{"formula": "NbAl5", "sg": "R-3c", "xc": "PBE", "ρ [g/cm^3]": 3.846, "average nearest-neighbor distance [Å]": 2.755, "lattice parameter a [Å]": 5.053, "cell parameter along the c axis [Å]": 26.69, "average nearest-neighbor distance at the 12-coordinate Nb site [Å]": 2.847}
{"formula": "Mg3ZnS4", "sg": "Pm-3m, no. 221", "case": "-0.75% equibiaxial strain in (001)", "xc": "PBEsol", "ρ [g/cm^3]": 3.296, "average nearest-neighbor distance [Å]": 2.550, "shortest bond length from Mg to its first coordination sphere [Å]": 2.550, "maximum first-shell bond length around magnesium [Å]": 2.581, "(001) out-of-plane strain [%]": 0.446}
{"formula": "MoCo4Ni3", "sg": "P-4m2, no. 115", "xc": "PBE", "ρ [g/cm^3]": 9.321, "average nearest-neighbor distance [Å]": 2.496, "lattice parameter a [Å]": 3.572, "cell parameter along the c axis [Å]": 7.089, "average nearest-neighbor distance at the 12-coordinate Mo site [Å]": 2.540}
{"formula": "orthorhombic germanium monoselenide", "xc": "rev-vdW-DF2", "ρ [g/cm^3]": 5.336, "average nearest-neighbor distance [Å]": 2.584, "lattice parameter a [Å]": 11.07, "b-axis length [Å]": 3.897, "cell parameter along the c axis [Å]": 4.373, "minimum distance from Ge to any other atom [Å]": 2.584, "lab value": "density = 5.6 g/cm³ (orthorhombic, 298 K), a = 10.82, b = 3.85, c = 4.4 Å (diffraction, on the paper's own axes)"}
{"formula": "Pb3C2Ge", "sg": "Cmc21", "xc": "PBEsol", "ρ [g/cm^3]": 9.122, "average nearest-neighbor distance [Å]": 2.366, "lattice parameter a [Å]": 3.647, "b-axis length [Å]": 23.99, "cell parameter along the c axis [Å]": 5.978, "average distance from the Pb site to the atoms in its nearest-neighbour shell [Å]": 2.279}
{"formula": "WPd2NiSi2", "sg": "P3m1, no. 156", "xc": "PBEsol", "ρ [g/cm^3]": 10.65, "average nearest-neighbor distance [Å]": 2.523, "lattice parameter a [Å]": 4.218, "cell parameter along the c axis [Å]": 5.175, "average nearest-neighbor distance at the 11-coordinate W site [Å]": 2.677}
{"formula": "Mg3Sn5O8", "sg": "P4mm", "xc": "PBE+D3(BJ)", "ρ [g/cm^3]": 4.792, "average nearest-neighbor distance [Å]": 2.135, "lattice parameter a [Å]": 3.914, "cell parameter along the c axis [Å]": 17.97, "average nearest-neighbor distance at the 4-coordinate Mg site [Å]": 1.975}
{"formula": "niobium dicarbide", "sg": "P6/mmm, no. 191", "xc": "PBEsol", "ρ [g/cm^3]": 7.369, "average nearest-neighbor distance [Å]": 2.000, "lattice parameter a [Å]": 3.134, "cell parameter along the c axis [Å]": 3.097, "average nearest-neighbor distance at the 3-coordinate C site [Å]": 1.810}
{"formula": "V2GaO4", "sg": "Fd-3m, no. 227", "case": "+2% equibiaxial strain in (110)", "xc": "LDA", "ρ [g/cm^3]": 5.691, "average nearest-neighbor distance [Å]": 1.880, "shortest bond length from O to its first coordination sphere [Å]": 1.823, "maximum first-shell bond length around oxygen [Å]": 2.031, "(110) out-of-plane strain [%]": -2.441}
{"formula": "Na4LiH5", "sg": "I4/mmm", "xc": "PBE", "ρ [g/cm^3]": 1.323, "average nearest-neighbor distance [Å]": 2.244, "lattice parameter a [Å]": 3.338, "cell parameter along the c axis [Å]": 23.41, "average nearest-neighbor distance at the 6-coordinate H site [Å]": 2.354}
{"formula": "Sc4Ir2InAl", "sg": "Pmmm", "xc": "PBE", "ρ [g/cm^3]": 7.650, "average nearest-neighbor distance [Å]": 2.862, "lattice parameter a [Å]": 3.211, "b-axis length [Å]": 6.387, "cell parameter along the c axis [Å]": 7.474, "average nearest-neighbor distance at the 8-coordinate Ir site [Å]": 2.794}
{"formula": "GeSnO4", "sg": "P-4m2, no. 115", "xc": "PBE", "ρ [g/cm^3]": 6.314, "average nearest-neighbor distance [Å]": 1.938, "lattice parameter a [Å]": 3.416, "cell parameter along the c axis [Å]": 5.755, "average nearest-neighbor distance at the 4-coordinate Ge site [Å]": 1.896}
{"formula": "Sn3Si", "sg": "P3m1, no. 156", "xc": "PBEsol", "ρ [g/cm^3]": 5.203, "average nearest-neighbor distance [Å]": 2.654, "lattice parameter a [Å]": 4.413, "cell parameter along the c axis [Å]": 14.54, "average nearest-neighbor distance at the 4-coordinate Sn site [Å]": 2.735}
{"formula": "InGaAl2N4", "sg": "P1, no. 1", "xc": "PBE", "ρ [g/cm^3]": 5.050, "average nearest-neighbor distance [Å]": 1.949, "lattice parameter a [Å]": 5.609, "b-axis length [Å]": 5.610, "cell parameter along the c axis [Å]": 6.512}
{"formula": "TiMo3S8", "sg": "P-6m2, no. 187", "xc": "PBE+D3(BJ)", "ρ [g/cm^3]": 4.691, "average nearest-neighbor distance [Å]": 2.403, "lattice parameter a [Å]": 3.182, "cell parameter along the c axis [Å]": 23.91, "average nearest-neighbor distance at the 6-coordinate Ti site [Å]": 2.396}
{"formula": "TlCu7O4", "sg": "C2/m, no. 12", "xc": "PBEsol", "ρ [g/cm^3]": 6.988, "average nearest-neighbor distance [Å]": 1.887, "lattice parameter a [Å]": 6.175, "b-axis length [Å]": 5.953, "cell parameter along the c axis [Å]": 9.432, "lattice angle β of the conventional cell [deg]": 102.1}